Computed values

When the rhombohedral Zn2AsBr(11-20) surface [R3m, rhombohedral] (4.0 Å film) is calculated with DFT-HSE06, the theoretical lowest direct band-gap energy E_dir is 3.618 eV.
We ran DFT-HSE06 on the monoclinic SnGeSb2Te5(010) surface [Cm, monoclinic] (6.2 Å film) and found that its theoretical lowest direct band-gap energy E_dir is 1.133 eV.
In the lab, bulk BiSbSe2Te (tetradymite solid solution, R-3m) shows a band gap of 0.3 eV (77 K, scanning tunneling spectroscopy). We ran HSE06@PBE on a 2D form of rhombohedral BiSbSe2Te [R-3m, rhombohedral] (3 layers) and found that its theoretical lowest direct band-gap energy E_dir is 0.795 eV.
In experiments on bulk PbO (P4/nmm), the smallest direct gap is 2.84 eV (300 K, optical absorption). We ran HSE06@PBE on a 2D form of β-PbO (1 layer) and found that its theoretical lowest direct band-gap energy E_dir is 3.917 eV.
When the trigonal ordered Ga0.5Al0.5As(11-20) surface [P3m1, trigonal] (8.0 Å film) is calculated with WC, the theoretical lowest direct band-gap energy E_dir is 1.688 eV.
When a 2D form of rhombohedral ordered In0.5Ga0.5S [R3m, rhombohedral] (2 layers) is calculated with PBE+D3(BJ), the theoretical lowest direct band-gap energy E_dir is 1.484 eV.
We ran rev-vdW-DF2 on a 2D form of monoclinic ordered PtS0.5Se1.5 [P2/m, monoclinic] (1 layer) and found that its theoretical lowest direct band-gap energy E_dir is 0.823 eV.
As measured, In0.5Al0.5N (alloy, wurtzite, P63mc) has an optical gap of 2.56 eV (film, sputtered on sapphire, degenerate n-type 10^20-10^21 cm-3, Burstein-Moss shifted). We ran HSE06@PBE on the orthorhombic ordered In0.5Al0.5N(100) surface [Pna21, orthorhombic] (5.8 Å film) and found that its theoretical lowest direct band-gap energy E_dir is 2.442 eV.
Measurements on bulk HfO2 (phase not stated) find a smallest direct gap of 5.9 eV. We ran optB88-vdW on the orthorhombic HfO2(010) surface [P21212, orthorhombic] (7.7 Å film) and found that its theoretical lowest direct band-gap energy E_dir is 2.296 eV.
When bulk AlAs (zincblende, F-43m) is measured, the smallest direct gap is 3.03 eV (300 K, excitonic gap, photoluminescence). When the wurtzite AlAs(11-20) surface [P63mc, hexagonal] (12.0 Å film) is calculated with PBE0@PBE, the theoretical lowest direct band-gap energy E_dir is 2.920 eV.
Experimentally, bulk ZnTiO3 (R-3) has a band gap of 3.1 eV. We ran DFT-HSE06 on the (010) surface of ZnTiO3 [Pna21] (10.2 Å film) and found that its theoretical lowest direct band-gap energy E_dir is 4.265 eV.
We ran HSE06@PBE on the monoclinic ordered Ga0.75Al0.25P0.5As0.5(010) surface [Cm, monoclinic] (4.0 Å film) and found that its theoretical lowest direct band-gap energy E_dir is 2.656 eV.
When a 2D form of trigonal ordered In0.5Ga0.5Se [P3m1, trigonal] (2 layers) is calculated with optB86b-vdW, the theoretical lowest direct band-gap energy E_dir is 1.079 eV.
We ran DFT (LDA) on the monoclinic Bi3SbS2Te4(010) surface [Cm, monoclinic] (4.2 Å film) and found that its theoretical lowest direct band-gap energy E_dir is 1.081 eV.
As measured, Cd0.5Zn0.5Se (alloy, F-43m) has a band gap of 2.1 eV (experimental value quoted from Adachi's 2009 compilation). We ran HSE06@PBE on trigonal ordered Cd0.5Zn0.5Se [P3m1, trigonal] and found that its theoretical lowest direct band-gap energy E_dir is 1.554 eV.
We ran rVV10 on the orthorhombic Mg2CdO3(010) surface [Immm, orthorhombic] (8.9 Å film) and found that its theoretical lowest direct band-gap energy E_dir is 1.794 eV.
We ran DFT-HSE06 on the (010) surface of SnSi2Ge3 [Cm] (8.1 Å film, hydrogen-capped) and found that its theoretical lowest direct band-gap energy E_dir is 1.830 eV.
When the orthorhombic ordered Ge0.5Si0.5O2(100) surface [Cmmm, orthorhombic] (15.2 Å film) is calculated with SCAN, the theoretical lowest direct band-gap energy E_dir is 3.456 eV.
We ran HSE06@PBE on monoclinic ordered Ga0.5Al1.5S3 [Cm, monoclinic] and found that its theoretical lowest direct band-gap energy E_dir is 2.844 eV.
We ran DFT-HSE06 on the trigonal ordered Cd0.5Hg0.5Te(11-20) surface [P3m1, trigonal] (6.9 Å film) and found that its theoretical lowest direct band-gap energy E_dir is 2.093 eV.
When the orthorhombic Ge2N2O(010) surface [Cmc21, orthorhombic] (8.7 Å film) is calculated with DFT-PBEsol, the theoretical lowest direct band-gap energy E_dir is 1.682 eV.
We ran DFT-HSE06 on orthorhombic ordered W0.5Mo0.5O3 [Amm2, orthorhombic] and found that its theoretical lowest direct band-gap energy E_dir is 1.897 eV.
When a thin (110)-oriented layer of CdSe (about 13 Å thick, with S for the outermost Se) is calculated with DFT-PBE, the theoretical lowest direct band-gap energy E_dir is 1.075 eV.
Measurements on CdTe (wurtzite, P63mc) find a band gap of 1.53 eV (nanostructure, micro-photoluminescence). We ran HSE03 on wurtzite CdTe and found that its theoretical lowest direct band-gap energy E_dir is 1.448 eV.
When the orthorhombic InGa2N3(100) surface [Cmc21, orthorhombic] (5.0 Å film) is calculated with DFT-PBEsol, the theoretical lowest direct band-gap energy E_dir is 1.145 eV.
When the cubic Cs3AlF6(110) surface [Fm-3m, cubic] (9.8 Å film) is calculated with PBE0@PBE, the theoretical lowest direct band-gap energy E_dir is 7.589 eV.
Experiment gives GaTe0.5Se0.5 (alloy, monoclinic, C2/m) a band gap of 1.8 eV (nanostructure, photoluminescence). When a 2D form of hexagonal ordered GaTe0.5Se0.5 [P63mc, hexagonal] (3 layers) is calculated with GLLB-SC, the theoretical lowest direct band-gap energy E_dir is 1.278 eV.
When a 2D form of trigonal HfSeS [P3m1, trigonal] (3 layers) is calculated with HSE06@PBE, the theoretical lowest direct band-gap energy E_dir is 2.476 eV.
In experiments on bulk Cu2O (Pn-3m), the band gap is 2.17 eV (0 K, direct). We ran PBEsol+D3(BJ) on the (111) face of cuprite (Cu2O) (4.9 Å film) and found that its theoretical lowest direct band-gap energy E_dir is 0.811 eV.
As measured, GeSe (Pnma) has a smallest direct gap of 1.52 eV (nanostructure, 4 layers, diffuse reflectance). When a sheet of alpha-GeSe [Pnma] (3 layers) is calculated with DFT (LDA), the theoretical lowest direct band-gap energy E_dir is 0.867 eV.
Experimentally, BN (hexagonal (layered), P63/mmc) has a smallest direct gap of 6.42 eV (film, 300 K, photocurrent excitation spectroscopy). When a 2D form of orthorhombic BN [Fmm2, orthorhombic] (2 layers) is calculated with rev-vdW-DF2, the theoretical lowest direct band-gap energy E_dir is 4.347 eV.
When a sheet of GeSb2Te4 [R3m] (1 layer) is calculated with DFT-HSE06, the theoretical lowest direct band-gap energy E_dir is 0.753 eV.